Simulation summary

In the lab, LiNbO3 (R3c) shows a bulk modulus of 115.4 GPa (single crystal, 298 K, constant E, Reuss value from measured single-crystal elastic constants). Within r2SCAN0, trigonal lithium niobate is found to have a bulk modulus of 124 GPa. In experiments on TbN (Fm-3m), the bulk modulus is 176 GPa (high-pressure X-ray powder diffraction to 43 GPa). Within HSEsol, TbN (space group Fm-3m) is found to have a bulk modulus of 181 GPa.